First-principles data

crystal & symmetry & functional & remark & result & experimental value \\
\hline
K3TlNbO3F3 & Amm2 & r²SCAN+rVV10 & - & calculated E$_g$ (direct) 2.19 eV & - \\
TlTaF$_6$ & R-3 & r²SCANh & - & calculated E$_g$ (direct) 6.33 eV; ρ 6.36 g/cm^3; energy above the convex hull of competing phases -50 meV atom⁻¹ & - \\
AgCdAsS$_3$ & P4$_3$22 & HSE06 & - & calculated E$_g$ (direct) 2.41 eV; ρ 5.06 g/cm^3; energy above the convex hull of competing phases 32 meV atom⁻¹ & AgCdAsS3 (C2/c): band gap = 2.2 eV (powder) \\
RbScTe2 & I4/mcm & HSE06 & - & calculated E$_g$ (direct) 2.19 eV; calculated electronic band gap E$_g$ with SOC included 2.13 eV & - \\
CaC2O4 & Pmna & HSE06 & - & calculated E$_g$ (direct) 4.99 eV & - \\
angelellite (Fe$_4$O$_3$(AsO$_4$)$_2$) & - & HSE06 & - & calculated E$_g$ (direct) 3.44 eV & - \\
ErCuW$_2$O$_8$ & P2/c & HSE06 & 4f levels left out & calculated E$_g$ (direct) 2.28 eV & - \\
Ba$_8$SnO$_6$ & Amm2 & HSE06 & - & calculated E$_g$ (direct) 0.12 eV & - \\
Ga$_4$As$_2$O$_9$ & Cccm & HSE06 & - & calculated E$_g$ (direct) 4.01 eV; calculated electronic band gap E$_g$ with SOC included 4.01 eV & - \\
TlBO$_3$ & R-3c & HSE06 & - & calculated E$_g$ (direct) 2.79 eV & - \\
AuInO$_2$ & P6$_3$/mmc & HSE06 & - & calculated E$_g$ (direct) 2.47 eV & - \\
Na2Cr2O7 & P-3 & HSE06 & - & calculated E$_g$ (direct) 2.88 eV & - \\
Cu$_2$BeTiTe$_4$ & P-42m & HSE06 & - & calculated E$_g$ (direct) 1.88 eV; calculated electronic band gap E$_g$ with SOC included 1.72 eV; ρ 5.49 g/cm^3; energy above the convex hull of competing phases 1 meV atom⁻¹ & - \\
Ti$_2$GeO$_6$ & P4$_2$/mnm & HSE06 & - & calculated E$_g$ (direct) 2.98 eV & - \\
PtHf7V8W4O48 & P1 & HSE06 & - & calculated E$_g$ (direct) 3.66 eV & - \\
Rb$_3$MnRh$_2$Sn$_4$O$_{14}$ & P-1 & HSE06 & - & calculated E$_g$ (direct) 3.05 eV & - \\